LDA run on Ti3In (space group I4/mmm), -1% uniaxial strain along [001] finished: electronic DOS in a window of about ±0.2 eV centered on the Fermi energy = 0.969 states/eV per atom, mean magnitude of the group velocity on the Fermi surface = 2.430 10⁵ m/s, E_strain = 1.018 meV atom⁻¹, uniaxial stress σ (positive in tension) = -1.284 GPa
HSE06 run on rhombohedral Ti2CoAl3 (space group R-3m, no. 166), at p = 2 GPa finished: electronic DOS in a window of about ±0.2 eV centered on the Fermi energy = 0.518 states/eV per atom
PBEsol run on hexagonal ZrAgAl (space group P-6m2, no. 187), -0.75% uniaxial strain parallel to [0001] finished: electronic DOS in a window of about ±0.2 eV centered on the Fermi energy = 0.723 states/eV per atom, mean magnitude of the group velocity on the Fermi surface = 3.492 10⁵ m/s, E_strain = 0.395 meV atom⁻¹, uniaxial stress σ (positive in tension) = -0.490 GPa
vdW-DF3-opt1 run on CdZnGa6 (space group P4/mmm) finished: electronic DOS in a window of about ±0.2 eV centered on the Fermi energy = 0.366 states/eV per atom
PBEsol run on tetragonal ScRhPt2 (space group P4/mmm, no. 123) finished: electronic DOS in a window of about ±0.2 eV centered on the Fermi energy = 0.808 states/eV per atom, mean magnitude of the group velocity on the Fermi surface = 4.346 10⁵ m/s, polycrystalline shear modulus in the Voigt-Reuss-Hill approximation = 116.3 GPa, Young's modulus (Voigt–Reuss–Hill average) = 297.3 GPa, elastic stiffness constant C11 = 335.0 GPa, elastic stiffness constant C12 = 170.1 GPa
r²SCAN run on orthorhombic W4Pd (space group Fmmm, no. 69) finished: electronic DOS in a window of about ±0.2 eV centered on the Fermi energy = 0.538 states/eV per atom
HSE06 run on hexagonal chromium(II) selenide (space group P6_3/mmc, no. 194) (remark: not the ground state) finished: electronic DOS in a window of about ±0.2 eV centered on the Fermi energy = 0.263 states/eV per atom, spin polarization near the Fermi level = 100 %, maximum local spin moment = 3.926 μ_B; vs experimental value: ordered moment 2.9 μB (powder, for Cr, in the basal plane, neutron diffraction)
WC run on cubic Pt3Rh (space group Pm-3m, no. 221), at p = 6 GPa finished: electronic DOS in a window of about ±0.2 eV centered on the Fermi energy = 1.781 states/eV per atom, mean magnitude of the group velocity on the Fermi surface = 3.223 10⁵ m/s